compound & space group & system & measured & method & remark & result \\
\hline
zinc-blende GaN & F-43m & (110) surface, 8.1 Å film & - & DFT (PBEsol) & - & surface energy 1.95 J m⁻² \\
RbSbF$_6$ (rubidium hexafluoroantimonate) & No. 148 & (11-20) slab, 11.6 Å film & - & r2SCAN meta-GGA & - & average nearest-neighbour interatomic distance 2.023 Å; vertical distance between the film's topmost and bottommost nuclei 10.56 Å; smallest interatomic separation 1.884 Å \\
TaVH & Cm & - & - & DFT (PBEsol) & - & volume per atom 11.1 Å^3/atom \\
Sn2S3Se & Imm2 & - & - & DFT (PBEsol) & - & cell parameter a 7.349 Å; b-axis length 7.465 Å; c 10.45 Å \\
Sn2Si3Ge5 & R3m & - & - & DFT-LDA & - & theoretical occupied-unoccupied gap 0.000 eV \\
TaNbAsP(010) surface & No. 44 & 6.9 Å film & - & vdW-DF-cx & doubtful: it includes the strain energy of another functional's geometry & surface energy 2.82 J m⁻² \\
Si2CGe & R3m & B substituting for C (site 2 of 2), 1 in 8 & - & GFN1-xTB (tight binding) & - & density of states within about 0.4 eV of the Fermi energy 0.151 states/eV per atom \\
CaHfSi$_2$(010) surface & No. 38 & 4.0 Å film & - & rVV10 & - & work function Φ 3.86 eV \\
rhombohedral antimony(11-20) surface & - & 6.6 Å film & - & DFT (PBE) & - & average nearest-neighbour interatomic distance 2.805 Å; vertical distance between the film's topmost and bottommost nuclei 4.094 Å; smallest interatomic separation 2.701 Å \\
wurtzite indium(III) arsenide & No. 186 & - & InAs (F-43m): volume 27.79 Å³/atom (diffraction) & PET-MAD-S 1.6 (machine-learned potential) & - & volume per atom 28.4 Å^3/atom \\
Li$_4$Ag$_4$SO$_3$ & No. 44 & - & - & DFT (PBEsol) & doubtful: it includes the strain energy of another functional's geometry & enthalpy of formation -0.90 eV/atom \\
HfVH$_4$ & No. 166 & neutral antisite Hf on the vanadium sublattice (Hf$_\text{V}$), 24-atom cell, from the pure elements & - & r2SCAN meta-GGA & doubtful: it includes the strain energy of another functional's geometry & energy of formation -0.90 eV \\
chalcopyrite CuInSe2 & I-42d & neutral Se-on-In antisite, 32-atom cell & - & DFT (PBEsol) & doubtful: the moment doesn't fit the electron count, so bands are partly filled on this k-mesh & total magnetization of the cell 0.532 Bohr magnetons; highest spin moment of any atom 0.091 Bohr magnetons \\
ordered Mg$_{0.5}$Cd$_{0.5}$ClBr & No. 8 & free-standing 2D crystal, 3-layer & - & PBE+D3(BJ) & doubtful & E$_{vac}$ − E$_{VBM}$ 7.20 eV \\
Rb$_2$Au$_2$IBr$_5$ & No. 1 & - & - & DFT (PBEsol) & doubtful & average distance between each I atom and its closest neighbour 2.664 Å; average distance between each Br atom and its closest neighbour 2.469 Å \\
CdZn$_2$O$_3$ & No. 36 & neutral Cd interstitial (Cd$_\text{i}$), 24-atom cell, from the pure elements & - & MACE-MPA-0+D3(BJ) (machine-learned potential) & - & energy of formation 3.29 eV \\
Ge$_5$Si$_3$C$_2$ & No. 8 & - & - & DFT (PBE) & doubtful & density of states within about 0.2 eV of the Fermi energy 0.057 states/eV per atom \\
B2 CoAl & Pm-3m & (110) surface, 9.9 Å film & - & WC & - & density of states within about 0.2 eV of the Fermi energy 0.555 states/eV per atom \\
Co$_3$NiB$_2$ & No. 65 & Pt-on-Co substitution (Pt$_\text{Co}$) (site 3 of 3), 5.56% Pt & - & DFT (PBEsol) & - & cell parameter a 4.200 Å; b-axis length 6.987 Å; c 7.006 Å; average nearest-neighbor distance at the 15-coordinate dopant site 2.507 Å; atomic volume change ΔΩ/Ω$_0$ 1.924 % \\
W4TeSe7 & - & sheet & - & DFT (PBEsol) & - & average nearest-neighbour interatomic distance 2.541 Å; z$_{max}$ − z$_{min}$ of the atomic positions 3.573 Å; cell parameter a 6.595 Å; average bond length from Te to its 3 closest atoms 2.704 Å; average bond length from Se to its 3 closest atoms 2.527 Å \\
Bi2Sb4Te9 & P-3m1 & - & - & PET-OMAD-S+D3(BJ) (machine-learned potential) & - & bulk modulus B$_0$ 46 GPa \\
MgCdS$_2$(110) surface & No. 123 & 15.9 Å film & - & HSE06@PBE & - & theoretical energy gap 1.14 eV \\
ZnIn2 & I4/mcm & (101) surface, 4.2 Å film & - & DFT (PBEsol) & - & work function Φ 4.10 eV \\
CrI$_3$ (chromium(III) iodide) & No. 151 & free-standing 2D crystal, 1 layer & - & PBE+D3(BJ) & - & net magnetic moment μ 0.75 Bohr magnetons per atom \\
Li$_7$VAs$_4$ & No. 15 & - & - & PBEsol+U & - & theoretical maximum bandgap in the neighbourhood of the Fermi energy 1.212 eV; theoretical occupied-unoccupied gap 1.212 eV \\
C14 CaMg$_2$(10-10) surface & - & 5.4 Å film & - & DFT (PBE) & - & density of states within about 0.2 eV of the Fermi energy 0.698 states/eV per atom \\
TaVNb$_2$O$_{10}$ & No. 1 & - & - & PBEsol+U & doubtful & orientationally averaged effective hole mass (harmonic average) 2.022 mₑ \\
Sn$_3$Ge$_5$ & No. 156 & neutral Sn vacancy (V$_\text{Sn}$) (site 3 of 3), 32-atom cell, Sn-rich & - & DFT (PBE) & doubtful & energy of formation 2.10 eV \\
Ta$_2$ZrN$_3$(10-10) surface & No. 189 & 18.3 Å film & - & r2SCAN meta-GGA & - & surface energy 3.03 J m⁻² \\
Ti$_8$Si$_7$Ge & No. 10 & neutral Si vacancy (V$_\text{Si}$) (site 3 of 5), 32-atom cell, from the pure elements & - & PET-OMAD-S (machine-learned potential) & doubtful & energy of formation 2.07 eV \\
zincblende indium(III) phosphide(110) surface & - & 16.6 Å film & ionisation energy 5.69 eV (zincblende, (110) face, 300 K, photoemission) & DFT (PBEsol) & - & E$_{vac}$ − E$_{VBM}$ 5.18 eV \\
MgHfTiO5 & C2/m & (001) surface, 10.1 Å film & - & HSEsol & - & theoretical minimum direct band gap 3.559 eV \\